Task: estimate the PBE+D3(BJ) result for hexagonal MoWS2Se2 (space group P-6m2) (-1.5% biaxial strain in the (0001) plane).
Answer: volume per atom 18.1 Å³/atom

Q: What does GGA-PBEsol give for Na2SeO3 (space group P321) (+0.75% biaxial strain in the (0001) plane)?
A: The computed Eg^dir is 4.279 eV.

Q: What does HSE06@PBE give for Ba2CaWO6 (space group I4/m) (+2.4% biaxial strain in the (110) plane)?
A: The computed band-gap energy is 4.64 eV.
As measured, unstrained Ba2CaWO6 (I4/m) has a band gap of 3.6 eV (powder, diffuse reflectance).

Task: estimate the HSE result for a 2D form of InS (on the lattice of InSe).
Answer: computed Eg^dir 2.956 eV